Calculated properties

formula	symmetry	system	expt.	functional	remark	result
V4SiC2P	P-6m2	-	-	PET-OMAD-S (machine-learned potential)	-	shear modulus (Hill average) 129.6 GPa; Young's modulus (Hill average) 322.8 GPa; elastic constant C11 333.9 GPa; elastic constant C12 110.3 GPa; elastic constant C13 172.0 GPa; elastic constant C33 337.4 GPa
La₄CSeS₂	P2/m	-	-	HSE06	doubtful: it includes the strain energy of another functional's geometry	formation energy -1.78 eV per atom
lanthanum fluoride selenide	P6₃mc	-	LaSeF (P4/nmm): band gap = 2.2 eV	HSE06	-	computed smallest direct gap 3.823 eV
intermetallic MnAlSn	I4mm	-	-	BEEF-vdW	-	computed band gap 0.37 eV
Ga₅Al₃Sb₄As₄	Amm2	-	-	TM	-	computed band gap 0.41 eV
platinum diselenide	Fd-3m	on the lattice of PtS2	-	HSE06	-	computed smallest direct gap 1.259 eV
NbMoCN	R3m	-	-	r2SCAN	without LO-TO splitting	highest zone-center phonon frequency 696 cm⁻¹
intermetallic TiNbNi	Fmmm	-	-	SevenNet-l3i5 (machine-learned potential)	-	formation energy -0.28 eV per atom